Simulation summary

crystal, symmetry, case, method, remark, result, experiment
Mg3Li2Au (10-10) surface, P-3m1, t_film = 4.0 Å, DFT (PBE), doubtful: it includes the strain energy of another functional's geometry, γ_surf 0.9 J/m^2, -
Ru2Rh, C2/c, "(001) surface, 10.6 Å film", DFT (PBE), -, density of states N(E) averaged over approximately E_F ± 0.2 eV 1.197 states/eV per atom, -
Ga2Te5, I4/m, -, PET-MAD-S 1.6 (machine-learned potential), -, volume per atom 32 Å³/atom, -
WSeTe, P-6m2, -, rev-vdW-DF2, -, a-axis lattice constant 3.415 Å; unit cell dimension c 27.28 Å, -
SrCaPb2O6, I-42m, -, SevenNet-l3i5 (machine-learned potential), -, volume per atom 15 Å³/atom, -
cubic InP (110) surface, F-43m, t_film = 8.4 Å, DFT-LDA, doubtful: it includes the strain energy of another functional's geometry, γ_surf 0.8 J/m^2, "surface energy 0.86 J/m² ((110) face, fracture surface energy)"
rock-salt HfN, Fm-3m, -, PET-OMAD-S (machine-learned potential), -, arithmetic mean of the Voigt and Reuss shear moduli 159.6 GPa; isotropic Young's modulus in the Voigt–Reuss–Hill (VRH) scheme 398.4 GPa; elastic tensor component C11 582.4 GPa; elastic tensor component C12 104.3 GPa; elastic tensor component C44 121.1 GPa; Poisson's ratio from the Hill-averaged bulk and shear moduli 0.248, "shear modulus 202 GPa (cubic), Young's modulus 420 GPa (ceramic, 298 K, 5% porosity), C11 679 GPa (295 K, neutron scattering), C12 119 GPa (rock salt), C44 150 GPa (295 K, neutron scattering), Poisson's ratio 0.25 (cubic)"
α-KBH4 (110) surface, F-43m, t_film = 4.7 Å, DFT (r2SCAN), -, ionisation energy 7.0 eV, -
MgCu, P4mm, "neutral Mg-on-Cu antisite (13-fold site), 24-atom cell", DFT (PBEsol), -, "avg. 1NN radial relaxation around the defect (+ outward, − inward) 0.082 Å; largest displacement of a host atom 0.133 Å", -
Sn3S5Se, R3, -, PET-OMat-S+D3(BJ) (machine-learned potential), -, lowest optical phonon frequency at Γ (imaginary shown as negative) 70.43 cm^-1, -
AlPN2, C2/m, "sheet, 2-layer slab", PBE0@PBE, -, ionisation energy 6.7 eV, -
PbSiGe2, P-4m2, "B substituting for Si, 1 in 8", DFT (PBEsol), doubtful, density of states N(E) averaged over approximately E_F ± 0.4 eV 0.172 states/eV per atom, -
MgHg2Te3, I-4m2, -, PET-MAD-S 1.6+D3(BJ) (machine-learned potential), -, volume per atom 34 Å³/atom, -
InAl5N6, P3m1, "N-site C (site 6 of 6), sublattice concentration 1/24", DFT (PBEsol), -, a-axis lattice constant 3.170 Å; unit cell dimension c 15.55 Å; average distance from the impurity site to the 4 nearest atoms 2.050 Å; volumetric strain based on volume per atom 0.328 %, -
In2AsBi, P4mm, "sheet, 3-layer slab", rev-vdW-DF2, -, cleaving energy 0.7 J/m^2, -
BaSeS3, P21/m, -, PBEsol+D3, -, theoretical direct band gap 0.705 eV, -
Ti4In2CN, P-3m1, "neutral In vacancy, 32-atom cell", DFT (PBEsol), -, "avg. 1NN radial relaxation around the defect (+ outward, − inward) -0.001 Å; largest displacement of a host atom 0.039 Å", -
SnGe2STe2 (010) surface, Cm, t_film = 4.2 Å, HSE06@PBE, -, ionisation energy 5.2 eV, -
ordered AlP0.5As0.5 (110) surface, Pmn21, t_film = 10.2 Å, DFT (PBEsol), -, E_vac − E_CBM 3.9 eV, -
LaYO3, C2/m, "(010) surface, 3.8 Å film", DFT (PBEsol), -, E_vac − E_CBM 1.5 eV, -
GeO2, -, "(100) film, about 11 Å thick, with tellurium in place of the outermost oxygen", DFT (PBEsol), -, density of states N(E) averaged over approximately E_F ± 0.2 eV 0.217 states/eV per atom, -
NaBaP (10-10) surface, P-62m, t_film = 6.8 Å, MACE-MPA-0+D3(BJ) (machine-learned potential), -, γ_surf 0.8 J/m^2, -
Na2ReI4Br2, -, sheet, DFT (PBEsol), -, largest on-site spin moment 2.141 μB, -
ordered Ga0.5Al0.5Sb, Cm, -, DFT (PBE), -, arithmetic mean of the Voigt and Reuss shear moduli 28.59 GPa; isotropic Young's modulus in the Voigt–Reuss–Hill (VRH) scheme 71.28 GPa; Poisson's ratio from the Hill-averaged bulk and shear moduli 0.246; longitudinal wave velocity of the polycrystalline aggregate 4.252 km/s; transverse sound velocity v_t of the polycrystalline aggregate 2.467 km/s; θ_D from the mean sound velocity 262.1 K, -